First-principles data

Q: What does MS2 give for germanium-site beryllium (Be_Ge) in wurtzite-derived magnesium germanium nitride (substitution level 1/8)?
A: The cell spin magnetic moment is 2 μ_B and the largest local spin magnetic moment μ_spin is 0.335 μ_B.

Q: What does HSE06 hybrid DFT give for a neutral cadmium self-interstitial (Cd_i) in Cd3SSe2 (P6_3mc, #186) (48-atom cell, chemical potentials of the pure elements) (remark: doubtful: it includes the strain energy of another functional's geometry)?
A: The ΔEf is 2.36 eV.

Q: What does AM05 give for Li4Ta7Nb5O32 (P1, #1) (remark: doubtful: it includes the strain energy of another functional's geometry)?
A: The formation energy from the elements is -2.69 eV per atom.

Q: What does r2SCAN meta-GGA give for phosphorus-site sulfur (S_P) (site 3 of 3) in In7P6As (Imm2, #44) (substitution level 1/12) (remark: doubtful)?
A: The substitution energy E_sub is 0.18 eV.

Q: What does HISS give for the (100) facet of Ag3Sn (Imm2, #44) (thickness t = 9.4 Å) (remark: doubtful: it includes the strain energy of another functional's geometry)?
A: The surface energy γ is 0.74 J m-2.

Task: estimate the r2SCAN meta-GGA result for MoCo4 (C2/m, #12).
Answer: magnetic moment 1.11 Bohr magnetons per atom

Task: estimate the rMS-RPBEl result for HfTiV3Mo2 (C2/m, #12).
Answer: N(E) within ~0.4 eV of EF 1.325 states/eV per atom

Q: What does PBEsol+U give for molybdenum-site tungsten (W_Mo) in vanadyl molybdate (P4/n, #85) (substitution level 1/4) (remark: doubtful)?
A: The cell spin magnetic moment is 3.999 μ_B.

Q: What does r2SCAN meta-GGA give for K2NiF4-type barium orthostannate?
A: The average volume per atom is 16.5 Å^3/atom.
Experiment gives Ba2SnO4 (I4/mmm) a volume of 16.17 Å³/atom (diffraction).

Q: What does rev-vdW-DF2 give for a neutral Pd vacancy (site 3 of 3) in Sc6Pd5In (C2/m) (24-atom cell, from the pure elements) (remark: doubtful: it includes the strain energy of another functional's geometry)?
A: The ΔEf is 2.39 eV.

Task: estimate the r2SCAN meta-GGA result for a neutral Pt vacancy (site 1 of 3) in PtSe (P42/m) (32-atom cell, Pt-rich).
Answer: ΔEf 1.92 eV

Q: What does PET-OMAD-S (machine-learned potential) give for sulfur-site nitrogen (N_S) (site 5 of 5) in Zr4S5SeTe2 (Pm, #6) (substitution level 1/15) (remark: doubtful: it includes the strain energy of another functional's geometry)?
A: The substitution energy E_sub is 0.58 eV.

Task: estimate the HSE06 hybrid DFT result for the (111) surface of V (Im-3m) (7.7 Å film).
Answer: electron work function 3.91 eV
Experimentally, V (Im-3m) has a work function of 4.44 eV (contact potential).

Task: estimate the DFT (PBEsol) result for La2Zn2SiGe (C222_1, #20).
Answer: crystal density 6.431 g/cm^3, ⟨dNN⟩ 2.685 angstrom, unit cell dimension a 6.014 angstrom, unit-cell parameter b 14.54 angstrom, c 6.014 angstrom and avg. distance from Si to its 3 NNs 2.418 angstrom

Q: What does r2SCAN meta-GGA give for the (010) surface of MnIr2Ni6 (P-1) (8.5 Å film) (remark: not the ground state)?
A: The N(E) within ~0.2 eV of EF is 0.940 states/eV per atom, the spin polarization ratio near the Fermi energy is -47.05 % and the largest local spin magnetic moment μ_spin is 3.637 μ_B.

Q: What does PBE0-1/3 give for Cs2Al2As2O9 (P-1, #2)?
A: The theoretical widest band gap in the vicinity of the Fermi level is 7.527 eV and the theoretical occupied-unoccupied gap is 7.527 eV.

Q: What does revTPSS give for a neutral copper interstitial (Cu_i) in CsB3H3 (Fm-3m, #225) (28-atom cell, chemical potentials of the pure elements) (remark: doubtful: it includes the strain energy of another functional's geometry)?
A: The ΔEf is 4.29 eV.

Q: What does HSE06 hybrid DFT give for gallium-site tin (Sn_Ga) in Ag2Ga2Se3Te (C2, #5) (substitution level 1/8) (remark: doubtful: it includes the strain energy of another functional's geometry)?
A: The substitution energy E_sub is 1.62 eV.

Q: What does DFT (PBEsol) give for Sc3Mn2PdGe3 (Amm2, #38) (remark: not the ground state)?
A: The N(E) within ~0.4 eV of EF is 0.726 states/eV per atom, the spin polarization ratio near the Fermi energy is -25.26 % and the largest local spin magnetic moment μ_spin is 2.207 μ_B.

Task: estimate the DFT (PBEsol) result for Mo2IrNiGe2 (P-4m2, #115).
Answer: N(E) within ~0.2 eV of EF 1.101 states/eV per atom

Q: What does vdW-DF2 give for Mn4FePt3 (Pmmm, #47)?
A: The magnetic moment is 2.03 Bohr magnetons per atom.

Q: What does B1WC give for Zn4AsP7 (P1, #1)?
A: The median ħω of optical transitions is 5.409 eV.

Task: estimate the HSE06 hybrid DFT result for the (010) facet of monoclinic europium(II) iodide (thickness t = 8.1 Å).
Answer: electron affinity (EA) 1.70 eV

Task: estimate the HSE06 hybrid DFT result for GaAl2B2P4N (Imm2).
Answer: theoretical band-gap energy 1.14 eV